{"formula": "Au₃KS₂", "sg": "#12", "xc": "PBE", "calculated E_gap [eV]": 1.22}
{"formula": "AlTlInAs₃", "sg": "#8", "xc": "PBE+D3(BJ)", "V/N [Å3/atom]": 27.2}
{"formula": "Zn₂SSe", "sg": "#156", "case": "+2.25% equibiaxial strain in (0001), other strain components zero", "xc": "r2SCAN", "⟨d_NN⟩ [Å]": 2.395, "shortest Zn–neighbor distance in the first coordination shell [Å]": 2.355, "largest Zn–ligand distance in the first coordination shell [Å]": 2.479}
{"formula": "HfZrN2F2", "sg": "P-4m2", "xc": "HSE06", "calculated E_g^dir [eV]": 5.133}
{"formula": "orthorhombic GeS", "case": "(100)-plane biaxial strain: +2.4%", "xc": "HSE06@PBE", "calculated E_gap [eV]": 1.94, "lab value": "unstrained GeS (Pnma): band gap 1.77 eV (298 K)"}
{"formula": "MoWS₄", "sg": "#187", "case": "+2% [11-20] uniaxial strain", "xc": "PBE", "reciprocal of the direction-averaged inverse hole effective mass [m_0]": 0.639}
{"formula": "Ga₃InP₄", "sg": "#160", "case": "+3% equibiaxial strain in (0001), other strain components zero", "xc": "PET-OMAD-S (machine-learned potential)", "strain-induced change in total energy [meV per atom]": 20.00, "mean in-plane normal stress in the tension-positive convention [GPa]": 4.705}
{"formula": "ZnCdAsI", "sg": "#160", "xc": "r2SCAN0", "calculated E_gap [eV]": 1.40}
{"formula": "TiSiO₄", "sg": "#5", "case": "(001)-plane biaxial strain: +1%", "xc": "PBEsol", "remark": "doubtful", "electron band mass [m_0]": 6.53}
{"formula": "MoW₃Se₈", "sg": "#187", "case": "+3% [11-20] uniaxial strain", "xc": "rev-vdW-DF2", "calculated E_g^dir [eV]": 1.137}
{"formula": "Re₂S₃Se", "sg": "#160", "case": "keeping the W₂S₃Se lattice", "xc": "LDA", "electronic DOS in a window of about ±0.2 eV centered on the Fermi energy [states/eV per atom]": 0.860, "spin polarization near the Fermi level [%]": 5.20, "maximum local spin moment [μB]": 0.159}
{"formula": "NiCoSi₄", "sg": "#166", "xc": "LAK", "electronic DOS in a window of about ±0.2 eV centered on the Fermi energy [states/eV per atom]": 0.167}
{"formula": "diamond-cubic Si", "sg": "#227", "case": "pressure: 8 GPa", "xc": "PBE", "V/N [Å3/atom]": 18.9, "lab value": "Si (Fd-3m) at ambient pressure: volume 20.02 Å³/atom (300 K, diffraction)"}
{"formula": "SnTiPb₂O₆", "sg": "#225", "xc": "PBEsol", "density [g/cm3]": 8.793, "⟨d_NN⟩ [Å]": 2.135, "a [Å]": 7.997, "mean distance d_avg of the 12 nearest atoms from the Pb site [Å]": 2.828}
{"formula": "BiAuSe₂", "sg": "#156", "xc": "PBE+D3", "electronic DOS in a window of about ±0.2 eV centered on the Fermi energy [states/eV per atom]": 0.252, "average Fermi velocity [10⁵ m/s]": 4.095}
{"formula": "Ta₃WN₄", "sg": "#10", "xc": "PET-OMat-S (machine-learned potential)", "Hill-averaged shear modulus G_H [GPa]": 209.3, "Young's modulus (Voigt–Reuss–Hill average) [GPa]": 521.8}
{"formula": "Co₂Rh", "sg": "#164", "xc": "WC", "electronic DOS in a window of about ±0.2 eV centered on the Fermi energy [states/eV per atom]": 1.054, "spin polarization near the Fermi level [%]": -6.48, "maximum local spin moment [μB]": 1.697}
{"formula": "A15 Mo3Ga", "sg": "Pm-3n", "xc": "LDA", "electronic DOS in a window of about ±0.2 eV centered on the Fermi energy [states/eV per atom]": 0.450}
{"formula": "AlGaIn₂P₄", "sg": "#115", "case": "(001)-plane biaxial strain: +1%", "xc": "GFN1-xTB (tight binding)", "V/N [Å3/atom]": 24.0}
{"formula": "TiCs₂F₆", "sg": "#164", "case": "keeping the Cs₂ZrF₆ lattice", "xc": "PBE", "calculated E_gap [eV]": 5.11}
{"formula": "AuTe₂I", "sg": "#51", "case": "(001)-plane biaxial strain: -2.4%", "xc": "PET-OMat-S (machine-learned potential)", "strain-induced change in total energy [meV per atom]": 6.698, "mean in-plane normal stress in the tension-positive convention [GPa]": -1.376}
{"formula": "RuSrO₃", "sg": "#140", "case": "uniaxially strained by +3% along [001], zero transverse strain", "xc": "PBE", "electronic DOS in a window of about ±0.2 eV centered on the Fermi energy [states/eV per atom]": 0.426, "spin polarization near the Fermi level [%]": -37.67, "maximum local spin moment [μB]": 1.387, "strain-induced change in total energy [meV per atom]": 8.601, "uniaxial stress (+ tensile, − compressive) [GPa]": 7.123, "lab value": "unstrained RuSrO3 (perovskite, Pnma): ordered moment 1.4 μB (for Ru, neutron diffraction)"}
{"formula": "LiNbO3", "sg": "P21/c", "case": "+3% uniaxial strain along [010], other dimensions held", "xc": "PBEsol", "calculated E_g^dir [eV]": 3.336, "lab value": "unstrained LiNbO3 (R3c): smallest direct gap 3.9 eV (single crystal, 298 K, direct transition)"}
{"formula": "Zn₃SSeTe", "sg": "#156", "xc": "r2SCAN", "Hill-averaged shear modulus G_H [GPa]": 29.12, "Young's modulus (Voigt–Reuss–Hill average) [GPa]": 75.47, "elastic stiffness constant C11 [GPa]": 102.3, "elastic stiffness constant C12 [GPa]": 44.51, "elastic stiffness constant C13 [GPa]": 35.07}
{"formula": "bct C", "sg": "#139", "xc": "r2SCAN", "Θ_D (elastic) [K]": 2067, "lab value": "C (diamond, Fd-3m): Debye temperature 1860 K"}
{"formula": "BAs", "sg": "#187", "xc": "LDA", "calculated E_gap [eV]": 0.45, "lab value": "BAs (zincblende, F-43m): band gap 1.82 eV"}
{"formula": "L21 Ni₂MnSb", "xc": "MACE-MPA-0 (machine-learned potential)", "enthalpy of formation [eV/atom]": -0.14}
{"formula": "NiScAs", "sg": "#216", "xc": "mBJ", "electron band mass [m_0]": 1.08}
{"formula": "CuEuP", "sg": "#194", "xc": "LDA", "enthalpy of formation [eV/atom]": -1.01}
{"formula": "MnGa", "sg": "Pm-3m", "xc": "PBE", "remark": "not the ground state", "V/N [Å3/atom]": 14.2}
{"formula": "GeSiP₂", "sg": "#8", "case": "(010)-plane biaxial strain: +1.5%", "xc": "PBEsol", "a [Å]": 6.612, "b [Å]": 3.434, "c [Å]": 6.633, "density [g/cm3]": 3.981, "⟨d_NN⟩ [Å]": 2.362, "shortest Si–neighbor distance in the first coordination shell [Å]": 2.330}
{"formula": "PbSi₄Ge₅", "sg": "#8", "xc": "PET-OMat-S (machine-learned potential)", "lowest zone-centre optic mode frequency (negative when imaginary) [cm^-1]": 38.86}